Simulation summary

Sc2TaNbO8 [P2] | DFT (r2SCAN) | volume: 12 Å³ per atom
MgSn5O6 [P4mm], biaxial ε_∥ = -1%, (001) plane | rev-vdW-DF2 | volume: 18 Å³ per atom
NaInO2 [R-3m], under uniaxial strain of -0.8% in the [1-100] direction | hybrid DFT (HSE06) | volume: 12 Å³ per atom
Ga4BP5 [R3m] | HSE12 | volume: 19 Å³ per atom
Na3Mn2BiO6 [C2], biaxial ε_∥ = +0.75%, (001) plane | DFT (r2SCAN) | volume: 12 Å³ per atom
ordered GaAs0.4Sb0.6 [I-4m2] | hybrid DFT (HSE06) | volume: 26 Å³ per atom
ZnS [P3m1] | hybrid DFT (HSE06) | volume: 20 Å³ per atom [experiment: ZnS (10-layer polytype, P63mc): volume 19.76 Å³/atom (diffraction)]
Pd2AuMg [P4_2/mmc] | DFT (r2SCAN) | volume: 16 Å³ per atom
Nb10Ga7 [P-31m] | r2SCAN+SOC | volume: 17 Å³ per atom
CH4N2O [P-42_1m], 3 GPa | r2SCAN+D3(BJ) | volume: 8 Å³ per atom [experiment: CH4N2O (P-421m) at ambient pressure: volume 9.11 Å³/atom (293 K, diffraction)]
In3Ga3N3PAs2 [P1], 3 GPa | SevenNet-l3i5 (machine-learned potential) | volume: 18 Å³ per atom
V3Pd2Pt [P4/mmm], under uniaxial strain of +2.4% in the [110] direction | DFT-PBEsol | volume: 14 Å³ per atom
Rh7Au [Fm-3m] | DFT (r2SCAN) | volume: 14 Å³ per atom
NiSiP2 [Ima2] | SG4 | volume: 16 Å³ per atom
Mn2Ti3GaS8 [R-3m] | DFT (r2SCAN) (remark: not the ground state; doubtful) | volume: 19 Å³ per atom
YFe2Ge2 [I4/mmm], biaxial ε_∥ = +1.5%, (001) plane | DFT (r2SCAN) (remark: doubtful: it relaxed to a cell whose proportions differ from the given one's by over 8%) | volume: 17 Å³ per atom